When OsS2 (Pa-3) is measured, the volume is 14.79 Å³/atom (diffraction). optB88-vdW gives erlichmanite (OsS₂) a volume of 15.3 Å³ per atom. revPBE+D3 gives L21 VRu₂Ge a volume of 13.0 Å³ per atom. In experiments on CuCaP2O7 (P21/c), the volume is 11.77 Å³/atom (diffraction). HSEsol predicts that monoclinic CuCaP₂O₇ (P2₁/c) has a volume of 11.6 Å³ per atom. As measured, Cu3KS2 (C2/m) has a volume of 18.23 Å³/atom (diffraction). DFT-r2SCAN predicts that monoclinic Cu₃KS₂ (C2/m) has a volume of 17.8 Å³ per atom.